First-principles data

At the r2SCAN meta-GGA level, orthorhombic TaRhCu [Cmcm] shows an average volume per atom of 15 Å3/atom.
According to r2SCAN meta-GGA, Th2NiP2 [P63/mmc] has a shear modulus of 70 GPa and a Young's modulus of 179 GPa.
According to optB86b-vdW, SbICl6 [C2/m] has a ΔH_f of -0.7 eV/atom.
When Mg2SiO4 (Pnma) is measured, the volume is 10.37 Å³/atom (295 K, diffraction). According to r2SCAN meta-GGA, tetragonal Mg2SiO4 [P4122] has an average volume per atom of 10 Å3/atom.
According to r2SCAN+rVV10, monoclinic ScGaTe2Se [P21/c] has a ρ_calc of 5.10 g cm⁻³ and an atomisation energy per atom of 4.05 eV/atom.
At the r2SCAN meta-GGA level, monoclinic Y2ZnGeO6 [C2/c] shows a ΔH_f of -2.9 eV/atom.
According to r2SCAN+U, MnPoO3 [Pnma] has a bulk modulus of 106 GPa.
According to HSE06 hybrid DFT, cubic AlVO4 [F-43m] has a ΔH_f of -2.7 eV/atom.
At the r2SCAN+U level, CsAgFeCrV2O9 [P21/m] shows a ΔH_f of -2.1 eV/atom.
At the r2SCAN+U level, VAs2O6 [P1] shows an average volume per atom of 10 Å3/atom.
At the DFT (PBEsol) level, cubic Rh2Si [Fm-3m] shows a calculated E_gap of 0.0 eV.
At the HSE06 hybrid DFT level, Si4ON5H [Cm] shows a calculated E_gap of 6.3 eV.
According to r2SCAN+rVV10, tetragonal Zn3O2Se [P42/mnm] has a ρ_calc of 5.56 g cm⁻³, a signed distance to the hull of all other phases (positive above) of 114 meV/atom and an atomisation energy per atom of 3.51 eV/atom.
At the r2SCAN+rVV10 level, triclinic BiRuTaO7 [P1] (remark: the magnetic order is undecided) shows a largest local moment of 1.24 μ_B, a spontaneous magnetization of 0.03 T and a magnitude of the spin polarization at the Fermi level of 59 %.
According to r2SCAN+U, orthorhombic AlVO2(BO3) [Pmma] has a ρ_calc of 3.37 g cm⁻³ and a signed distance to the hull of all other phases (positive above) of 102 meV/atom.
At the r2SCAN+rVV10 level, orthorhombic HgBeSe2 [Pna21] shows a magnetic moment of 0.0 Bohr magnetons per atom.
At the r2SCAN+U+rVV10 level, triclinic CuMnVI6 [P-1] (remark: the magnetic order is undecided) shows a magnetic moment of 0.3 Bohr magnetons per atom.
At the HSE06 hybrid DFT level, orthorhombic YVO3 [Pnma] shows a ρ_calc of 5.57 g cm⁻³ and a signed distance to the hull of all other phases (positive above) of -30 meV/atom.
According to r2SCAN meta-GGA, orthorhombic Nb2PdSn2 [Pnma] has a ρ_calc of 8.87 g cm⁻³, a signed distance to the hull of all other phases (positive above) of 110 meV/atom, an atomisation energy per atom of 4.91 eV/atom and a D(E_F) of 0.53 per eV per atom.
At the r2SCAN meta-GGA level, orthorhombic Cd2Sc2O5 [Amm2] shows a ΔH_f of -2.7 eV/atom.
According to r2SCAN meta-GGA, cubic Ti2TcAl [Fm-3m] has a ρ_calc of 5.97 g cm⁻³, an atomisation energy per atom of 5.32 eV/atom and a D(E_F) of 0.354 per eV per atom.
At the HSE06 hybrid DFT level, CuMg4V2O10 [P1] shows a largest local moment of 0.71 μ_B, a spontaneous magnetization of 0.00 T and an energy of the lowest non-ferromagnetic order relative to the ferromagnetic state of -4 meV per magnetic atom.
According to r2SCAN meta-GGA, monoclinic LiAl2H7(110) surface [C2/c] has a surface energy γ of 0.5 J/m^2.
According to r2SCAN+rVV10, RuRhInSb4 [P21/c] has a magnetic moment of 0.0 Bohr magnetons per atom.
According to r2SCAN meta-GGA, tetragonal Li5BiO [P4/nmm] has a ρ_calc of 3.70 g cm⁻³, a signed distance to the hull of all other phases (positive above) of 325 meV/atom, an atomisation energy per atom of 2.74 eV/atom and a D(E_F) of 0.18 per eV per atom.
At the HSE06 hybrid DFT level, orthorhombic BrF [Cmc21] shows a calculated E_gap of 2.5 eV.
According to r2SCAN meta-GGA, tetragonal Li4TeO5 [I4/m] has a bulk modulus of 69 GPa.
According to r2SCAN meta-GGA, Cr2Mn4GeSiC2 [I-42m] has a bulk modulus of 137 GPa.
At the r2SCAN meta-GGA level, monoclinic Gd3O4 [C2/m] shows a ρ_calc of 8.09 g cm⁻³, a signed distance to the hull of all other phases (positive above) of 47 meV/atom and an atomisation energy per atom of 6.84 eV/atom.
At the r2SCAN meta-GGA level, tetragonal Li3Be2As2Cl(107) surface [I4/mmm] shows a surface energy γ of 0.4 J/m^2.
At the r2SCAN meta-GGA level, tetragonal ScMn4Si2 [P42/mnm] shows an E(lowest collinear) − E(spin spiral) of 0.0 meV per magnetic atom, a spin-spiral twist rate q of 0 ° per nm, an angle away from parallel or antiparallel alignment for the spiral's nearest rotating spins of 0.00 deg and a fractional lowering of the spin-twist energy by competing exchange of 30 %.
At the r2SCAN+rVV10 level, monoclinic PO2F [P21] shows a magnetic moment of 0.0 Bohr magnetons per atom.